{"compound": "Sr2TaO4", "space_group": "I4/mmm", "system": "uniaxially strained by +3% along [100]", "method": "DFT-PBEsol", "volume [Å³/atom]": 14.7}
{"compound": "Ag2Au6InSb", "space_group": "C2", "method": "DFT-PBEsol", "volume [Å³/atom]": 18.0}
{"compound": "silicon", "space_group": "C2/m", "method": "DFT-PBEsol", "volume [Å³/atom]": 20.9, "experimental value": "Si (Fd-3m): volume = 20.02 Å³/atom (298 K, diffraction)"}
{"compound": "L12 Pt3Ag", "space_group": "Pm-3m", "method": "PET-MAD-S 1.6 (machine-learned potential)", "volume [Å³/atom]": 15.7, "experimental value": "volume = 14.83 Å³/atom (diffraction)"}
{"compound": "Ag13In3", "space_group": "Amm2", "system": "uniaxially strained by +2% along [100]", "method": "MACE-MPA-0 (machine-learned potential)", "volume [Å³/atom]": 18.9}
{"compound": "MgAu5Hg2", "space_group": "I4/mmm", "method": "PET-MAD-S 1.6 (machine-learned potential)", "volume [Å³/atom]": 18.6}
{"compound": "ordered Hf0.5Zr0.5B2", "space_group": "P6/mmm", "system": "-3% isotropic strain within the (10-10) plane", "method": "OFR2", "volume [Å³/atom]": 9.5}
{"compound": "Ta3Ni", "space_group": "Pm-3n", "method": "DFT-r2SCAN", "volume [Å³/atom]": 16.2}
{"compound": "Nb2MoIr", "space_group": "Fm-3m", "method": "DFT-r2SCAN", "volume [Å³/atom]": 16.3}
{"compound": "VMn2Ge", "space_group": "P4/mmm", "method": "DFT-PBEsol", "volume [Å³/atom]": 11.6}
{"compound": "Li2Ba2BiSb", "space_group": "Imma", "system": "-2% isotropic strain within the (001) plane", "method": "DFT-HSE06", "volume [Å³/atom]": 31.0}
{"compound": "LuInS3", "space_group": "Cmc2_1", "method": "rev-vdW-DF2", "volume [Å³/atom]": 24.9}